DFT results

* LuTeSe2O (space group P4/nmm): DFT-PBEsol volume 21.2 Å³ per atom
* KRuO3 (space group P21/c), +0.5% biaxial strain in the (001) plane: hybrid DFT (HSE06) calculated band gap 2.34 eV
* W<sub>5</sub>AlTa<sub>4</sub> (space group P4/mmm): DFT (r2SCAN) formation energy -0.04 eV per atom
* Cr4Fe (space group I4/m): r2SCAN+SOC magnetic moment 0.48 μB per atom
* TiAsTe<sub>4</sub> (space group P2/m): rev-vdW-DF2 (remark: doubtful: the k-mesh, or the interpolation on it, may be too coarse) density of states within about 0.2 eV of the Fermi level 0.490 states/eV per atom
* SrMg2La (space group Fm-3m): hybrid DFT (HSE06) (remark: doubtful: it includes the strain energy of another functional's geometry) formation energy -0.08 eV per atom
* cubic ZrBaO<sub>3</sub>, -3% biaxial strain in the (110) plane, other dimensions held: GLLB-SC (remark: doubtful) hole mass (harmonic mean over directions) 1.397 m_e
* C8H12O4 (space group P-1), at 2 GPa: HSE06+D3(BJ) lowest optical phonon at the zone centre (negative if imaginary) 91.37 cm⁻¹
* C4H8N2OS (space group P21/c): PET-OMAD-S+D3(BJ) (machine-learned potential) (remark: doubtful: it relaxed to a cell whose proportions differ from the given one's by over 8%) volume 9.1 Å³ per atom; vs lab value: volume 10.29 Å³/atom (298 K, diffraction)
* ULi<sub>2</sub>O<sub>4</sub> (space group Cmmm): DFT-PBEsol volume 12.6 Å³ per atom; vs lab value: ULi2O4 (Pnma): volume 11.73 Å³/atom (diffraction)
* TeS<sub>2</sub> (space group P4<sub>1</sub>2<sub>1</sub>2): DFT-PBEsol volume 25.1 Å³ per atom
* Cd4HgTe2Se3 (space group Cm), +3% biaxial strain in the (100) plane: SevenNet-l3i5 (machine-learned potential) volume 33.7 Å³ per atom